| Compound | Space group | System | Method | Remark | Result | experiment |
|---|---|---|---|---|---|---|
| Nb1 S2 Se2 Sn1 | P-3m1 | biaxially strained by +0.5% in the (0001) plane | HSE06+D3(BJ) | - | N(E) within ~0.2 eV of E_F 0.283 states/eV per atom | - |
| As1 Cu3 Se4 | P-43m | - | r2SCAN meta-GGA | - | formation energy -0.19 eV/atom | As1 Cu3 Se4 (I-42m): formation enthalpy -150 kJ/mol (at 298 K, by electromotive force measurements) |
| Co2C | Pnnm | -0.75% uniaxial strain along [100] | DFT (PBEsol) | doubtful: the average over energy may be far from the value at the Fermi level itself, and can even change the other way | N(E) within ~0.2 eV of E_F 0.904 states/eV per atom | - |
| As1 Fe2 Ni9 | P4/mmm | - | r2SCAN meta-GGA | - | mean atomic volume 11.0 A^3/atom | - |
| Ti4CN3 | Cmmm | - | HSE06 hybrid DFT | - | N(E) within ~0.2 eV of E_F 0.246 states/eV per atom | - |
| half-Heusler NiMnSb | F-43m | +2.25% biaxial strain in the (001) plane | DFT (PBEsol) | - | theoretical density 7.747 g/cm^3; mean nearest-neighbor separation 2.541 Å; shortest bond length from Ni to its first coordination sphere 2.541 Å; maximum first-shell bond length around nickel 2.541 Å; ε_⊥ (normal to the (001) plane) -2.051 % | unstrained NiMnSb (C1_b half-Heusler, F-43m): density 7530 kg/m³, or 7.53 g/cm³ |
| C4 Nb1 W2 Zr1 | P-1 | - | r2SCAN+rVV10+SOC | - | calculated energy gap 0.00 eV | - |
| Ba4SiBr4 | C2/m | - | DFT-LDA | doubtful: it includes the strain energy of another functional's geometry | formation energy -1.93 eV/atom | - |
| Ca1 Mg1 Rb2 Sb2 | P-4m2 | - | PET-OMat-S+D3(BJ) (machine-learned potential) | - | formation energy -0.68 eV/atom | - |
| Hf2Fe2Ir4CoNi3Ga4 | Fmm2 | - | mBEEF | - | calculated energy gap 0.00 eV | - |
| Ga2Se2S | R3m | - | vdW-DF-cx | doubtful: the cells may differ in a second way, such as a distortion that only some of them made, so their differences needn't come from the stated change | incompressibility 43 GPa | - |
| La6As2SbBi3 | C2/m | -1% biaxial strain in the (010) plane | optB88-vdW | - | N(E) within ~0.4 eV of E_F 0.214 states/eV per atom | - |
| La2Pd | Pnma | - | PET-OMat-S (machine-learned potential) | - | G_Hill 8.03 GPa; E_VRH 22.62 GPa; Hill-averaged Poisson ratio 0.409; polycrystalline P-wave velocity 2.685 km s⁻¹; aggregate shear-wave velocity V_S 1.055 km s⁻¹; Θ_D (elastic) 115.2 K | - |
| CCl3F3Ge | C2/m | on the lattice of CCl3F3Si | r2SCAN+rVV10+SOC | doubtful | conduction-band effective mass 2.09 m0 | - |
| As1 Cs1 In1 | C2/m | - | HSE06 hybrid DFT | - | calculated minimum direct band gap 1.447 eV | - |
| N6 Sc1 Ti5 | C2/m | under an applied pressure of 4 GPa | r2SCAN meta-GGA | - | cell parameter a 5.218 Å; unit cell dimension b 9.033 Å; c lattice constant 5.217 Å; theoretical density 5.276 g/cm^3; mean nearest-neighbor separation 2.107 Å; shortest bond length from N to its first coordination sphere 2.096 Å | - |